Calculated properties

r²SCAN gives Zr4Sb3(310) (space group I-43d, #220) a γ_surf of 1.17 J/m².
r2SCAN+rVV10 predicts that LiMg2BiTe (space group I212121) has a calculated band gap E_g of 1.68 eV.
r2SCAN+rVV10 predicts that Nb9O21(AsO4) (space group I-4) has a net spin moment of 0.00 μB/atom.
r2SCAN+rVV10 gives AgBi2GaO5 (space group P21, #4) a V/N of 15.2 Å3/atom.
r²SCAN gives TiPd5Se (space group P4/mmm, #123) a density of 9.67 g/cm3, an E_hull (compound itself excluded from the hull) of 62 meV per atom, an E_coh of 4.42 eV/atom and a DOS(E_F) of 0.52 per eV per atom.
r²SCAN predicts that the (111) surface of Fe2AlB2 (space group Cmmm) has a γ_surf of 2.32 J/m².
r²SCAN gives TiMn2GaC2 (space group P63/mmc, #194) a bulk modulus B of 166 GPa.
r2SCAN+U+rVV10 gives K2VO(SeO4)2 (space group P212121, #19) a density of 3.30 g/cm3 and an E_hull (compound itself excluded from the hull) of 21 meV per atom.
r2SCAN+U gives Mg3NiFe2O4(BO3)2 (space group Pbam) a density of 4.12 g/cm3 and an E_hull (compound itself excluded from the hull) of 8 meV per atom.
r2SCAN+rVV10 predicts that ordered In0.5Ga1.5S3 (space group Pc, #7) has a calculated E_g^dir of 2.12 eV.
spin-polarised G0W0@HSE06 (with PBEsol+U's spin-orbit coupling added) predicts that Fe9O10 (space group P-1, #2) has a CBM spin splitting (G0W0+SOC, HSE06 starting point) of 0.91 eV, a fundamental gap from one-shot GW on top of HSE06 including spin–orbit effects of 1.61 eV and an energy of the lowest unoccupied d state above the CBM (G0W0 on HSE06, with SOC) of 0.00 eV.
r²SCAN predicts that Ti4O5N (space group I212121, #24) has a maximum on-site magnetic moment of 0.62 Bohr magnetons, a μ_0M of 0.32 T, an absolute spin polarisation at the Fermi level of 88 % and an energy gain of the FM state over the most stable alternative spin configuration of 9 meV per magnetic atom.
r2SCAN+rVV10 gives PbTiO4 (space group P4/nbm, #125) a V/N of 10.8 Å3/atom.
r²SCAN gives BiGaO4 (space group I41md, #109) a bulk modulus B of 170 GPa.
r²SCAN gives MgGa2MoS6 (space group C2/c) a calculated E_g^dir of 0.31 eV.
HSE predicts that ZrO2 (space group C2/m) has a calculated E_g^dir of 6.25 eV and a calculated band gap with SOC of 6.08 eV. When ZrO2 (monoclinic, P21/c) is measured, the smallest direct gap is 5.3 eV (electron energy loss spectroscopy). When ZrO2 (phase not stated) is measured, the band gap is 5.8 eV (gate oxide).
r2SCAN+DMFT at 600 K with a fixed double counting, paramagnetic gives Ti3Ta3Mn6Ge5Si (space group Amm2, #38) an energy gap from paramagnetic DMFT of 0.0 eV, a maximum DMFT instantaneous local moment √⟨m_z²⟩ of 2.19 Bohr magnetons and a largest long-lived local moment along one axis in paramagnetic DMFT of 0.96 Bohr magnetons.
PBEsol+DMFT at 600 K with U = 5.7 eV, J = 0.45 eV and a fixed double counting, paramagnetic predicts that Mg2CrTiN4 (space group C2/m, #12) (u: 5.7, j: 0.45, double counting: fixed, bands: pbesol, kelvin: 600) has an energy gap from paramagnetic DMFT of 0.0 eV, a DMFT mass enhancement of 2.06, a γ per formula unit (DMFT) of 11.7 mJ/(mol K²), a largest long-lived local moment along one axis in paramagnetic DMFT of 1.09 Bohr magnetons and a maximum DMFT instantaneous local moment √⟨m_z²⟩ of 2.05 Bohr magnetons.
r2SCAN+rVV10 gives UReO6 (space group P4/mmm, #123) a formation enthalpy of -2.31 eV/atom.
r2SCAN+U+rVV10 gives Fe4SiCl12F4 (space group F-43m, #216) a net spin moment of 0.00 μB/atom.
HSE predicts that RbAu (rubidium auride) (space group P-43n, #218) has a calculated E_g^dir of 1.55 eV and a calculated band gap with SOC of 1.48 eV.
r2SCAN+rVV10 gives CaSn2 (space group P63/mmc) a density of 4.89 g/cm3, an E_hull (compound itself excluded from the hull) of 93 meV per atom, an E_coh of 3.52 eV/atom and a DOS(E_F) of 0.41 per eV per atom.
r²SCAN predicts that Cu3(PO4)2 (space group P21/c) has a largest altermagnetic band splitting of 0.09 eV, an average AM spin splitting of 0.011 eV and an energy of the lowest non-altermagnetic order relative to the lowest altermagnetic order of 0.2 meV per magnetic atom.
GGA-PBEsol gives TiFe3C (space group Pm-3m) a shear modulus of 179 GPa and an elastic modulus of 443 GPa.
r²SCAN predicts that Ti2NbAl2 (space group C2/m) has a V/N of 16.6 Å3/atom.
r²SCAN predicts that Si3O6Br (space group C2/m, #12) has a density of 2.19 g/cm3, an E_hull (compound itself excluded from the hull) of 28 meV per atom and an E_coh of 5.93 eV/atom.
r²SCAN predicts that KAl2SbO6 (space group P2/m) has a net spin moment of 0.00 μB/atom.
r2SCAN+rVV10 gives MgScSbO5 (space group P-1) a calculated band gap E_g of 3.91 eV.
r²SCAN gives Ti3CrC (space group P2/m, #10) a density of 5.00 g/cm3, an E_hull (compound itself excluded from the hull) of 72 meV per atom, an E_coh of 5.41 eV/atom and a DOS(E_F) of 0.80 per eV per atom.
r²SCAN gives SrWBS5 (space group P-1, #2) a formation enthalpy of -1.09 eV/atom.
r²SCAN predicts that Be2SiO4 (beryllium silicate) (space group I-42d, #122) has a V/N of 8.1 Å3/atom. Experimentally, Be2SiO4 (R-3) has a volume of 8.82 Å³/atom (diffraction).
r2SCAN+rVV10 gives Hf2GeO5 (space group Pnma, #62) (spin-paired calculation) a calculated E_g^dir of 3.39 eV.